Q: What does r2SCAN give for hydroxylborite (Mg3(BO3)(OH)3)?
A: The atomic volume is 9 Å³ per atom.
Measurements on it find a volume of 8.27 Å³/atom (diffraction).

Task: estimate the r2SCAN+U+rVV10 fit to orders result for CrVCl4 (space group C2/c) (transition: Néel).
Answer: Weiss temperature θ from a fit to spin-configuration energies -187 K, spin-wave bandwidth (total-energy mapping method) 89 meV and spin-wave velocity v_sw from exchange constants fitted to different magnetic orders 6.5 km s⁻¹

Q: What does r2SCAN give for Cr3OsO6(OH)2 (space group C2/m)?
A: The ρ is 6.30 g/cc.

Q: What does PBE give for Mg4Rh3 (space group I-43d) (nonmagnetic calculation)?
A: The atomic volume is 17 Å³ per atom.

Q: What does r2SCAN give for YZnGe (space group P6_3/mmc)?
A: The ρ is 6.24 g/cc, the signed distance to the hull of all other phases (positive above) is -75 meV per atom, the cohesive energy E_c is 3.93 eV/atom and the DOS at the Fermi level is 0.18 per eV per atom.

Q: What does r2SCAN give for bismuth cobaltate (space group Pcca)?
A: The highest magnetic moment on any atom is 2.66 μ_B, the magnetization is 0.00 T and the energy advantage of parallel spin alignment over the best alternative arrangement is -174.9 meV per magnetic atom.
In the lab, BiCoO3 (tetragonal, P4mm) shows an ordered moment of 2.93 μB (for Co, 300 K).

Q: What does r2SCANh give for KLi3TiS4 (space group P-43m)?
A: The theoretical band gap is 3.8 eV.

Q: What does r2SCAN+U give for Mn5Ti7O16 (space group P-1)?
A: The atomic volume is 12 Å³ per atom.

Task: estimate the r2SCAN result for β-NaCaAlF6.
Answer: net magnetization 0.0 μ_B/atom

Q: What does HSE06 give for alpha-alane (aluminum trihydride)?
A: The theoretical band gap is 3.5 eV.
Experiment gives it an optical gap of 3.72 eV (powder, UV-vis diffuse reflectance absorption edge).

Q: What does r2SCAN give for Y2NbBe4S (space group P3m1)?
A: The atomic volume is 17 Å³ per atom.

Task: estimate the HSE06 result for PbBi2O4Br2 (space group Ccce).
Answer: theoretical smallest direct gap 1.91 eV